Simulation summary

A neutral Va(Se) center (site 4 of 4) in ordered In0.25Ga0.75Se (P3m1) (32-atom supercell, referenced to the pure elements) was studied in optB88-vdW (remark: doubtful: it includes the strain energy of another functional's geometry), where its formation energy equals 1.6 eV. AsGaInP (I2_12_12_1) was studied in PBEsol+D3, where its volume equals 24 Å³ per atom. Within GGA-PBE, CdHgS4Zn2 (P-42m) is found to have a hole mass (harmonic mean over directions) of 0.260 m_e, a shear modulus (Hill average) of 23.25 GPa, a Young's modulus (Hill average) of 61.86 GPa, a highest zone-centre vibration of the computed cell of 289.2 cm⁻¹, an energy of mixing from CdHg3S4 and Zn3CdS4 in the P-43m structure of 7.612 meV/atom and a Poisson's ratio (Hill average) of 0.330. A neutral Te(S) center (site 1 of 2) in SSnTe (P3m1) (cell size N_atoms = 24) was studied in DFT-LDA, where its density of states within about 0.4 eV of the Fermi level equals 0.362 states/eV per atom. A sheet of SnSiTe (P4/nmm) (1 layer) was studied in GGA-PBE, where its theoretical band gap equals 0.0 eV. Measurements on NSc (Fm-3m) find a volume of 11.39 Å³/atom (diffraction). rock-salt NSc (Fm-3m) was studied in PET-OMAD-S (machine-learned potential), where its volume equals 11 Å³ per atom. When GeMgN2 (Pna21) is measured, the band gap is 4.28 eV (film, optical transmittance). a (100)-oriented wurtzite-derived GeMgN2 surface (13.8-Å-thick slab) was studied in GGA-PBEsol, where its theoretical smallest direct gap equals 1.488 eV. Within GGA-PBE, a neutral Va(Mg) center in MgO (Fm-3m) (cell size N_atoms = 54) is found to have a net spin moment of the cell of 1.999 μB and a largest spin moment on one atom of 0.176 μB. A neutral Va(Ge) center (site 3 of 5) in ordered Sn0.125Ge0.875 (Amm2) (cell size N_atoms = 32) was studied in r²SCAN, where its density of states within about 0.4 eV of the Fermi level equals 0.144 states/eV per atom. Within DFT-LDA, Al substituting for Sn in a sheet of SnGeS2 (25% Al) (remark: doubtful) is found to have an electron affinity of 4.5 eV. Within SevenNet-l3i5 (machine-learned potential), a (11-20)-oriented C2CrTi surface (R-3m) (4.4-Å-thick slab) is found to have a surface energy of 2.8 J/m². A neutral Si(i) center in GeSi3Sn2 (Imm2) (cell size N_atoms = 30) was studied in GGA-PBE, where its density of states within about 0.4 eV of the Fermi level equals 0.169 states/eV per atom.